Computed values

1. Ag3AsSe3 (R3c), +0.75% equibiaxial strain in (0001): PBEsol average volume per atom 22 A^3/atom; vs observed: unstrained Ag3AsSe3 (R3c): volume = 23.06 Å³/atom (diffraction)
2. Sc2CoAs (Amm2), -1.2% equibiaxial strain in (010): r2SCAN longest As bond length in the first coordination shell 2.800 Å, strain perpendicular to the (010) plane 1.351 %
3. Hf3Si3N8 (C2): HSE06 crystal density 7.535 g/cm^3, mean nearest-neighbour distance 1.791 Å, unit-cell parameter a 9.259 Å, cell length b 7.320 Å, lattice parameter c 6.574 Å, conventional unit-cell parameter β 133.6 degrees
4. AcCd2BiO6 (R3), R3 ordered phase, 40% dissimilar pairs: PBEsol average volume per atom 15 A^3/atom
5. Mg4Co (Ibam): EAM (force field) (remark: doubtful: it relaxed to a cell whose proportions differ from the given one's by over 8%) GH 11.32 GPa, Young's modulus E in the Hill approximation 31.30 GPa, Poisson's ratio νH in the Hill approximation 0.382, polycrystalline P-wave velocity 4.892 km s⁻¹, transverse elastic wave velocity in the polycrystal 2.136 km s⁻¹, θD^el 260.7 K
6. C18H16S2 (P21/c): SevenNet-l3i5+D3(BJ) (machine-learned potential) formation energy per atom -0.1 eV atom⁻¹
7. Cu2HgSiS2TeSe (P1), -1.5% equibiaxial strain in (001): HSE06 electron effective mass 0.16 m_e
8. InAs (Cmcm): WC mean density of states in a window of roughly ±0.4 eV centred on EF 0.387 states/eV per atom
9. IrRh2Fe3Cu2 (Fmmm): r2SCAN calculated band gap Eg 0.0 eV
10. CoCu5Ni2 (I4/mmm): SevenNet-l3i5 (machine-learned potential) average volume per atom 11 A^3/atom
11. TiTe3Se (Ama2): optB88-vdW mean density of states in a window of roughly ±0.2 eV centred on EF 0.347 states/eV per atom
12. Na2OsCl6 (R-3), (0001)-plane biaxial strain: -1.5%, cell clamped out of plane: r2SCAN+rVV10 mean nearest-neighbour distance 2.428 Å, minimum first-shell coordination distance d_min of Os 2.341 Å, longest Os bond length in the first coordination shell 2.341 Å